Calculated properties

indium gallium arsenide (In$_6$GaAs$_7$) (space group R3, rhombohedral) by DFT (r2SCAN) -> elastic modulus C$_{33}$ 113.9 GPa, elastic modulus C$_{44}$ 27.14 GPa, polycrystalline Poisson's ratio ν (Hill average) 0.279, Vickers hardness (empirical model) 4.652 GPa, aggregate compressional wave velocity V$_P$ 4.268 km s⁻¹, speed of sound (shear waves, polycrystal) 2.363 km s⁻¹
Al7 As2 P5 (space group I$\bar{4}$m2, tetragonal) by MS-PBEl (remark: doubtful: it includes the strain energy of another functional's geometry) -> ΔE$_f$ -0.7 eV/atom
Mg2CdZnS4 (space group Cm), at 6 GPa by DFT (r2SCAN) -> distance from Mg to its farthest first-shell neighbor 2.385 Å, relative volume change -7.555 %
Sc-Ti-Ni compound ScTiNi$_2$ (space group P4/mmm, tetragonal) by RPA@r2SCAN (remark: doubtful: it includes the strain energy of another functional's geometry) -> ΔE$_f$ -0.4 eV/atom
lead nickel bromide (PbNi$_2$Br$_6$) (space group P$\bar{3}$1m, trigonal) by rVV10 -> elastic modulus C$_{33}$ 27.99 GPa, elastic modulus C$_{44}$ 1.79 GPa, highest spin magnetic moment among all atomic sites 1.419 μ_B, polycrystalline Poisson's ratio ν (Hill average) 0.365
HfTa2CrC4 (space group C2/m) by SOGGA -> net spin moment 0.3 μ_B/atom
La2Pt2SiGe3 (space group Amm2), -1.5% uniaxial strain along [001] by DFT (r2SCAN) -> unit-cell parameter a 4.409 Å, b-axis lattice constant 4.450 Å, unit cell dimension c 16.91 Å, volumetric mass density 9.152 g/cm3, mean distance to the closest neighbouring atom 2.653 Å, smallest first-neighbour distance of platinum 2.366 Å
W-Ru-Co compound W$_2$RuCo$_5$ (space group Amm2, orthorhombic), -3% [010] uniaxial strain by DFT (LDA) -> N(E) within ~0.2 eV of E$_F$ 0.849 states/eV per atom, strain energy 16.92 meV/atom, stress along the uniaxial loading direction (positive for tension) -16.40 GPa
NbWAgCu (space group Pmm2) by DFT-PBEsol -> lowest q = 0 optical phonon frequency ν$_{opt}$ (minus sign if imaginary) -93.23 1/cm
ZrAl3-type Pd$_3$In (space group I4/mmm, tetragonal), ε$_{biax}$ = -0.5% in the (110) plane by DFT (r2SCAN) -> unit-cell parameter a 4.091 Å, unit cell dimension c 15.29 Å, volumetric mass density 11.27 g/cm3, mean distance to the closest neighbouring atom 2.794 Å, smallest first-neighbour distance of indium 2.798 Å, distance from In to its farthest first-shell neighbor 2.908 Å
Cl4 Cs2 O2 Pu1 (space group C2/m, monoclinic) by TASK -> net spin moment 0.2 μ_B/atom
lead selenide (PbSe$_2$) (space group Pbcn, orthorhombic) by DFT-PBEsol -> ΔE$_f$ -0.2 eV/atom
oxammite (C$_2$H$_{10}$N$_2$O$_5$) by LAK (remark: doubtful) -> hole effective mass (harmonic mean over directions) 4.427 m_e
lead zinc telluride (Pb$_3$ZnTe$_4$) (space group P$\bar{4}$3m, cubic) by HSEsol -> strong-absorption onset (α = 10 μm⁻¹) 1.899 eV, R(589 nm) 38.38 %, refractive index at 589 nm 3.927, optical extinction coefficient at a wavelength of 589 nm 1.103, refractive index at 193 nm 0.867, optical extinction coefficient at a wavelength of 193 nm 1.711
tantalum ruthenium silicide (TaRuSi) (space group Pnma, orthorhombic) by DFT (LDA) -> computed energy gap 0.0 eV; vs observed: TaRuSi (Ima2): band gap 0 eV (a metal, no gap)
Br8 C5 F4 N2 O1 (space group C2/c, monoclinic) by r2SCAN+rVV10 -> computed energy gap 2.9 eV